First-principles data

PBE0@PBE predicts that a 2D form of GeSb₂SeTe₃ (uniaxial ΔL/L0 = +2.4% along the in-plane direction orthogonal to a shortest lattice vector) has a calculated band gap of 1.41 eV. DFT-PBEsol predicts that Ge₂SiN₄ [I4̄2d] ((001) biaxial strain, ε = -2.4%) has a lattice constant a of 6.596 Å, a lattice constant c of 6.824 Å, a density of 5.131 g/cm³, a mean distance to the nearest neighbour of 1.772 Å, a shortest distance from Ge to its first shell of neighbours of 1.845 Å and a longest distance from Ge to its first shell of neighbours of 1.851 Å. rev-vdW-DF2 predicts that VMoO₅ (vanadyl molybdate) [P4/n] ((001) biaxial strain, ε = +2.4%) has a magnetic moment of 0.09 μB per atom. DFT-PBEsol gives Ge₄Si₃C₃ [R3m] a formation energy of 0.90 eV per atom. DFT (LDA) gives Ga3Al2As4Sb [R3m] (+0.8% biaxial strain in the (0001) plane) an energy relative to the unstrained cell of 1.459 meV/atom and a mean in-plane stress, positive in tension of 1.219 GPa. PET-MAD-S 1.6 (machine-learned potential) predicts that InGaAlN₃ [P3m1] (+3.6% uniaxial deformation along [0001]) has an energy relative to the unstrained cell of 14.93 meV/atom and a uniaxial stress, positive in tension of 10.87 GPa. DFT-PBEsol gives CoPd₃ [P4/mmm] (4 GPa) a density of states within about 0.2 eV of the Fermi level of 1.572 states/eV per atom, a mean Fermi velocity of 2.044 10⁵ m/s, a spin polarisation near the Fermi level of -56.29 % and a largest spin moment on one atom of 2.027 μB. In experiments on CoPd3 (phase not stated) at ambient pressure, the ordered moment is 2 μB (for Co, neutron diffraction). DFT-PBEsol gives a sheet of NbS2 (+1.5% biaxial strain in its plane) a lowest optical phonon at the zone centre (negative if imaginary) of 208.9 cm⁻¹. r2SCAN+D3(BJ) gives HfPtS₂Se₂ [P3m1] (+1% uniaxial deformation along [11̄00]) (remark: doubtful: the result may have an error that comes from the set-up or the analysis) an electron effective mass of 0.55 electron masses. EAM (force field) predicts that CuAl₅ [Pmmn] (remark: without LO-TO splitting) has a highest zone-center phonon of 406 cm⁻¹. RPBE gives AgInSn [Cm] ((010) biaxial strain, ε = -1%) (remark: doubtful) a mean Fermi velocity of 10.33 10⁵ m/s. optB88-vdW predicts that cubic strontium tin oxide [Pm3̄m] has a volume of 13.9 Å³ per atom. In the lab, SrSnO3 (Pnma) shows a volume of 13.07 Å³/atom (diffraction).